First-principles data

tetragonal MgBeZn$_2$O$_4$ (space group I$\bar{4}$2m) by r2SCAN+D3(BJ) (remark: doubtful: it includes the strain energy of another functional's geometry) -> formation enthalpy -2.23 eV per atom
hexagonal niobium monosulfide (space group P$\bar{6}$m2), +2% (10$\bar{1}$0) biaxial strain by rev-vdW-DF2 -> atomic volume 16.1 Å³/atom [experiment: unstrained NbS (P-6m2): volume 15.55 Å³/atom (diffraction)]
orthorhombic TaNb$_2$MoP$_4$ (space group Pmm2) by r2SCAN+D3(BJ)-ATM -> formation enthalpy -1.01 eV per atom
rhombohedral Cu$_8$SF$_6$ (space group R$\bar{3}$) by r²SCAN (remark: without LO-TO splitting) -> highest phonon wavenumber at q = 0 (without LO–TO splitting) 431 cm^-1
hexagonal Zr$_6$PtSb$_2$ (space group P$\bar{6}$2m), +3.6% (11$\bar{2}$0) biaxial strain by GGA-PBEsol -> density of electronic states g(E) within roughly 0.2 eV on either side of the Fermi level 0.794 states/eV per atom, energy difference ΔE with respect to the unstrained lattice 32.83 meV atom⁻¹, avg. in-plane stress (+ = tension) 6.450 GPa
trigonal TiSnPtSe$_6$ (space group P312) by optB88-vdW (remark: without LO-TO splitting) -> highest phonon wavenumber at q = 0 (without LO–TO splitting) 220 cm^-1
HfSiO4 (space group I41/amd), +4.5% shear strain between [110] and [001] by GGA-PBEsol (remark: without LO-TO splitting) -> highest phonon wavenumber at q = 0 (without LO–TO splitting) 1020 cm^-1 [experiment: unstrained HfSiO4 (I41/amd): highest zone-centre phonon 1018 cm⁻¹ (Raman spectroscopy)]
orthorhombic B$_2$NP (space group Pmc2$_1$), +3.6% biaxial strain parallel to (001), zero out-of-plane strain by r²SCAN -> average nearest-neighbor distance 1.740 Å, shortest P–neighbor distance in the first coordination shell 1.939 Å, maximum first-shell P–neighbour separation r$_{max}$ 2.023 Å
hexagonal Ag$_2$B (space group P6$_3$/mmc) by SevenNet-0 (machine-learned potential) (remark: without LO-TO splitting) -> highest phonon wavenumber at q = 0 (without LO–TO splitting) 398 cm^-1
monoclinic Rb$_4$RhO$_4$ (space group C2/m) by r²SCAN -> mean distance d$_{avg}$ of the 4 nearest atoms from the Rh site 1.914 Å
tetragonal RuCu$_4$Al$_5$ (space group P4/mmm) by r2SCAN+rVV10 -> formation enthalpy -0.34 eV per atom
cubic YTiPtPd (space group F$\bar{4}$3m) by GGA-PBEsol -> lowest optical phonon frequency at Γ (imaginary shown as negative) 51.48 cm^-1
platinum, uniaxial strain ε = +3% along [001] by r²SCAN -> electrical resistivity at 300 K 10.6 μΩ·cm [experiment: unstrained Pt (Fm-3m): resistivity 10.6 μΩ cm (wire)]
MgCdHg3Te5 (space group R3m) by TASK -> effective mass of electrons 0.04 m0
KRbSnCl6 (space group P3m1) by DFT-LDA (remark: doubtful: it includes the strain energy of another functional's geometry) -> ΔE$_{mix}$ vs. P$\bar{3}$m1 Rb$_2$SnCl$_6$ and P$\bar{3}$m1 K$_2$SnCl$_6$ -0.590 meV atom⁻¹
1T-PdSe2 (space group P-3m1), at 5 GPa by GGA-PBEsol -> atomic volume 18.1 Å³/atom [experiment: PdSe2 (Pbca) at ambient pressure: volume 21.20 Å³/atom (diffraction)]